Relaxed structures from a DFT study of interstitial Ni in GeAsSe (Pnna)

They can include metastable forms and reference structures, such as a clean host or a free molecule. Learned potentials proposed many of the starting structures, and made any amorphous part.

A periodic cell (As16Ge16NiSe16), relaxed in DD-RSH-CAM with forces of up to 0.19 eV/Å left:
49
Lattice="10.1717 0 0 0 10.1885 0 0 0 11.9088" pbc="T T T"
Se 7.309 1.547 1.298
Se 5.611 8.524 1.26
Se 0.369 8.553 1.312
Se 2.085 1.604 1.353
As 4.737 4.155 1.444
As 2.962 5.896 1.441
As 8.124 5.898 1.537
As 9.842 4.152 1.615
Ge 4.053 7.613 2.78
Ge 1.246 10.147 2.803
Ge 6.378 10.16 2.769
Ge 3.546 2.478 2.993
Ge 8.681 2.488 2.989
Ge 6.385 5.012 3.043
Ge 9.144 7.602 2.973
Ge 1.233 5.024 3.287
Ni 3.471 4.699 3.438
As 2.961 9.205 4.306
As 4.667 0.79 4.364
As 9.754 0.814 4.43
As 8.002 9.257 4.383
Se 5.254 6.474 4.524
Se 7.227 3.452 4.596
Se 0.324 6.681 4.684
Se 2.108 3.37 4.836
Se 2.879 6.691 7.237
Se 7.923 6.668 7.219
Se 4.69 3.474 7.284
Se 9.713 3.473 7.272
As 2.141 0.905 7.513
As 7.208 0.92 7.531
As 0.399 9.342 7.485
As 5.47 9.354 7.492
Ge 3.772 5.099 8.72
Ge 8.839 5.109 8.724
Ge 0.994 2.566 8.921
Ge 1.488 7.66 8.901
Ge 6.565 7.662 8.888
Ge 6.09 2.57 8.977
Ge 3.802 0.019 9.115
Ge 8.893 0.015 9.093
As 2.077 4.264 10.32
As 0.349 5.997 10.297
As 5.426 6.016 10.304
As 7.165 4.294 10.361
Se 8.017 8.569 10.538
Se 4.667 1.613 10.621
Se 9.779 1.606 10.591
Se 2.905 8.587 10.568

A periodic cell (As16Ge16NiSe16), relaxed in DD-RSH-CAM with forces of up to 0.17 eV/Å left:
49
Lattice="10.1717 0 0 0 10.1885 0 0 0 11.9088" pbc="T T T"
Se 5.568 8.553 1.235
Se 7.261 1.576 1.284
Se 0.399 8.53 1.285
Se 2.085 1.631 1.401
As 3.03 5.919 1.351
As 4.686 4.117 1.547
As 8.094 5.879 1.468
As 9.804 4.135 1.554
Ge 6.351 10.174 2.742
Ge 4.05 7.622 2.766
Ge 1.239 10.128 2.793
Ge 8.678 2.482 2.95
Ge 9.131 7.578 2.909
Ge 6.426 5.017 3.041
Ge 3.492 2.494 3.103
Ge 1.217 4.977 3.247
Ni 3.589 4.919 3.778
As 2.95 9.192 4.309
As 7.983 9.23 4.323
As 4.669 0.77 4.383
As 9.721 0.784 4.394
Se 5.351 6.55 4.527
Se 7.269 3.466 4.59
Se 0.243 6.631 4.644
Se 2.029 3.257 4.918
Se 2.869 6.679 7.224
Se 7.937 6.675 7.229
Se 4.682 3.474 7.284
Se 9.743 3.478 7.266
As 2.153 0.908 7.509
As 7.211 0.917 7.522
As 0.403 9.35 7.479
As 5.476 9.353 7.492
Ge 3.775 5.108 8.721
Ge 8.848 5.103 8.721
Ge 1.011 2.567 8.925
Ge 1.488 7.663 8.89
Ge 6.571 7.664 8.895
Ge 6.093 2.565 8.966
Ge 3.802 0.01 9.115
Ge 8.897 0.02 9.088
As 2.083 4.278 10.323
As 7.167 4.285 10.348
As 0.35 6.005 10.293
As 5.432 6.013 10.31
Se 8.02 8.581 10.541
Se 4.679 1.607 10.613
Se 9.783 1.61 10.586
Se 2.936 8.543 10.553

A periodic cell (As16Ge16NiSe16, charge +2, net moment 2 μB), relaxed in DD-RSH-CAM:
49
Lattice="10.1717 0 0 0 10.1885 0 0 0 11.9088" pbc="T T T"
Se 7.287 1.548 1.305
Se 2.064 1.623 1.349
Se 5.495 8.539 1.284
Se 0.343 8.57 1.321
As 4.633 4.195 1.508
As 2.911 5.934 1.534
As 9.803 4.193 1.625
As 8.072 5.923 1.558
Ge 1.235 10.161 2.805
Ge 6.342 10.152 2.776
Ge 8.726 2.451 2.948
Ge 4.029 7.629 2.909
Ge 3.546 2.53 2.966
Ge 9.129 7.617 2.988
Ge 6.293 5.123 3.054
Ge 1.294 5.093 3.209
As 4.648 0.836 4.359
As 9.742 0.812 4.445
Se 7.001 3.307 4.439
As 2.922 9.27 4.356
As 7.98 9.268 4.398
Se 5.426 6.659 4.595
Se 2.237 3.521 4.679
Se 0.37 6.695 4.66
Ni 7.29 4.017 6.777
Se 7.871 6.518 7.234
Se 9.838 3.737 7.272
Se 2.992 6.704 7.251
Se 4.866 3.476 7.377
As 2.162 0.947 7.505
As 0.474 9.345 7.457
As 5.474 9.399 7.489
As 7.223 0.95 7.618
Ge 3.848 5.141 8.778
Ge 8.961 5.221 8.925
Ge 1.591 7.688 8.902
Ge 6.503 7.661 8.904
Ge 0.985 2.543 8.951
Ge 3.807 0.055 9.141
Ge 8.964 10.158 9.068
Ge 6.163 2.507 9.209
As 2.131 4.236 10.322
As 5.452 6.034 10.406
As 0.504 6.078 10.411
As 7.23 4.33 10.497
Se 8.09 8.479 10.465
Se 9.716 1.626 10.571
Se 2.949 8.623 10.594
Se 4.601 1.633 10.717

A periodic cell (As16Ge16NiSe16, charge +1, atomic moments summing to 0.9 μB), relaxed in r2SCAN+rVV10:
49
Lattice="10.1717 0 0 0 10.1885 0 0 0 11.9088" pbc="T T T"
Se 2.107 1.514 1.195
Se 0.285 8.541 1.291
Se 5.442 8.607 1.344
Se 7.199 1.595 1.389
As 4.706 4.205 1.537
As 9.76 4.197 1.598
As 2.95 5.921 1.557
As 8.005 5.909 1.587
Ge 1.211 10.15 2.74
Ge 3.547 2.468 2.817
Ge 6.361 10.16 2.874
Ge 8.65 2.536 3.029
Ge 4.02 7.611 2.974
Ge 9.081 7.609 2.993
Ge 1.251 5.115 3.173
Ge 6.326 5.059 3.202
As 4.534 0.855 4.399
As 9.775 0.853 4.411
As 2.836 9.249 4.369
As 8.018 9.284 4.462
Se 2.161 3.366 4.572
Se 7.265 3.505 4.704
Se 0.353 6.689 4.669
Se 5.404 6.668 4.666
Ni 3.453 2.129 6.171
Se 7.994 6.756 7.236
Se 4.827 3.641 7.285
Se 9.849 3.561 7.266
Se 2.913 6.758 7.283
As 7.233 0.955 7.497
As 0.46 9.43 7.469
As 5.474 9.392 7.514
As 2.217 0.981 7.766
Ge 8.904 5.169 8.722
Ge 3.785 5.186 8.805
Ge 1.505 7.74 8.935
Ge 6.595 7.709 8.912
Ge 6.188 2.589 9.002
Ge 1.001 2.679 9.036
Ge 8.912 0.075 9.082
Ge 3.908 0.006 9.251
As 0.347 6.093 10.339
As 7.242 4.33 10.364
As 2.095 4.368 10.424
As 5.484 6.06 10.355
Se 9.722 1.677 10.627
Se 8.02 8.662 10.564
Se 4.735 1.7 10.661
Se 2.898 8.619 10.671
